Crystal	Space group	System	Method	Remark	Result	expt.
CaLa17Sc6O36	P1	-	HSE06 hybrid DFT	-	ΔH$_{f}$ -3.50 eV/atom	-
Ga$_{6}$Sc$_{5}$	Cmmm	-	r2SCAN meta-GGA	-	ΔH$_{f}$ -0.65 eV/atom	-
Ga$_{2}$SiS	I$\bar{4}$2d	-	r2SCAN+rVV10	-	net spin moment 0.00 μB/atom	-
(210) InEuN surface	P4/nmm	-	r2SCAN meta-GGA	-	surface energy γ 0.61 J/m^2	-
(11$\bar{1}$) Cs$_{2}$GeSe$_{3}$ surface	C2/m	-	the study of adsorption in HSE06+D4 (starting from r2SCAN+rVV10's structures)	-	H adsorption energy (HSE06+D4) 1.04 eV	-
Mo$_{7}$Cr$_{8}$FeF$_{48}$	R$\bar{3}$	-	r2SCAN+U	-	G-modulus 32 GPa; modulus of elasticity in tension 72 GPa	-
HoSeBr	Pmmn	Be$_{\mathrm{i}}$ defect	r2SCAN+rVV10, against HSE06's band edges	4f levels left out	donor depth below E$_{c}$ 0.23 eV; ionisation energy of the defect's deepest level with respect to the closer band edge 0.35 eV	-
GaCoMn	I4mm	-	r2SCAN meta-GGA	-	ΔH$_{f}$ -0.26 eV/atom	-
Al$_{22}$Mg$_{7}$O$_{40}$	Cm	-	r2SCAN meta-GGA	-	self-trapping energy of the hole polaron 1.163 eV; position of the hole polaron level relative to the valence band edge 2.51 eV	-
LaCu3Fe4O12	Im-3	-	r2SCAN meta-GGA	-	elongation of the Wulff polyhedron 1; flatness of the Wulff polyhedron 1; ⟨γ⟩_Wulff 1.074 J/m^2; nanoparticle formation energy (size 5 nm) -1.496 eV/atom	-
Cd$_{3}$CaO$_{4}$	I4/mmm	-	r2SCAN+rVV10	-	density 7.03 g cm⁻³; energy relative to competing phases 0 meV/atom; atomization energy per atom 4.00 eV/atom	-
TaNb4C4	I4/m	interstitial S	r2SCAN meta-GGA	with one C atom pushed out of its site	volume occupied by a single inserted S atom 13.8 Å^3	-
Zr4Mo7O28(SO4)	P1	-	r2SCANh	-	ΔH$_{f}$ -2.42 eV/atom	-
MgZr4N5	I4/m	interstitial S	r2SCAN meta-GGA	-	change in total magnetic moment of the cell on adding one S atom 0.00 μB	-
HgMgSe$_{2}$	P$\bar{4}$m2	-	r2SCAN+rVV10	-	ΔH$_{f}$ -0.83 eV/atom	-
(101) Nb$_{4}$CaO$_{8}$ surface	Cm	-	r2SCAN meta-GGA	-	surface energy γ 0.87 J/m^2	-
NpLiO$_{4}$	P2$_{1}$/c	-	r2SCAN meta-GGA	-	bulk modulus B$_{0}$ 58 GPa	-
WScSi	P$\bar{6}$2m	-	r2SCAN meta-GGA	-	G-modulus 79 GPa; modulus of elasticity in tension 203 GPa	-
SnIn$_{2}$Te	I$\bar{4}$2d	Ti$_{\mathrm{In}}$ defect	the study of a defect (r2SCAN+rVV10, against HSE06's band edges)	-	defect formation energy E$_{f}$ (E$_{F}$ at midgap, most favorable chemical potentials) 1.68 eV	-
(110) beta′-ZnCu surface	-	-	r2SCAN+rVV10	-	E$_{vac}$ − E$_{F}$ 4.86 eV	-
Sn$_{2}$Sr	P$\bar{3}$m1	-	r2SCAN+rVV10	-	elongation of the Wulff polyhedron 1.03; flatness of the Wulff polyhedron 1; proportion of the equilibrium particle surface occupied by the dominant facet type 33 %; ⟨γ⟩_Wulff 0.671 J/m^2; nanoparticle formation energy (size 5 nm) -0.447 eV/atom; sphericity Ψ of the equilibrium particle shape 0.95	-
(230) InMg$_{2}$AsN$_{4}$ surface	Pmn2$_{1}$	-	r2SCAN meta-GGA	-	surface energy γ 1.52 J/m^2	-
Al$_{5}$CuZr$_{2}$	I4/mmm	-	r2SCAN meta-GGA	-	net spin moment 0.00 μB/atom	-
natisite-type VLi$_{2}$SiO$_{5}$	-	-	r2SCANh	-	ΔH$_{f}$ -2.78 eV/atom	-
(111) PbCs$_{2}$Br$_{6}$ surface	Fm$\bar{3}$m	-	r2SCAN+rVV10	-	E$_{vac}$ − E$_{VBM}$ 6.64 eV	-
RbFeMo2O8	P-3m1	-	r2SCAN+U	the magnetic order is undecided	maximum magnetic moment on an individual atom 4.05 μB; volume magnetization μ$_{0M}$ 0.00 T; lowest energy among non-FM spin configurations, referenced to FM 0.0 meV per magnetic atom	RbFeMo2O8 (P-3): ordered moment = 3.9 μB (for Fe, 2 K, neutron diffraction)
HfIn$_{2}$Br$_{6}$	R$\bar{3}$	-	r2SCAN+rVV10	-	ΔH$_{f}$ -1.24 eV/atom	-
Bi$_{7}$YAg$_{8}$K$_{8}$Cl$_{40}$	P$\bar{1}$	-	HSEsol	-	theoretical direct gap E$_{g}$^dir 3.68 eV; theoretical E$_{g}$ (with SOC) 2.86 eV; density 3.51 g cm⁻³; energy relative to competing phases 17 meV/atom	-
Ga$_{2}$Cu$_{2}$TeS$_{3}$	C2	-	r2SCAN meta-GGA	-	G-modulus 35 GPa; modulus of elasticity in tension 92 GPa	-
Al$_{2}$Te$_{2}$Se	Cc	-	r2SCAN+rVV10	-	net spin moment 0.00 μB/atom	-
hcp Ni	P6$_{3}$/mmc	Si$_{\mathrm{i}}$ defect	r2SCAN meta-GGA	-	Si–host binding energy for a single guest atom -1.88 eV; volume occupied by a single inserted Si atom 18.7 Å^3; change in total magnetic moment of the cell on adding one Si atom -2.1 μB	-
Sn$_{4}$RuLi	I4/mcm	-	r2SCAN+rVV10	-	{001} Wulff area fraction 10 %	-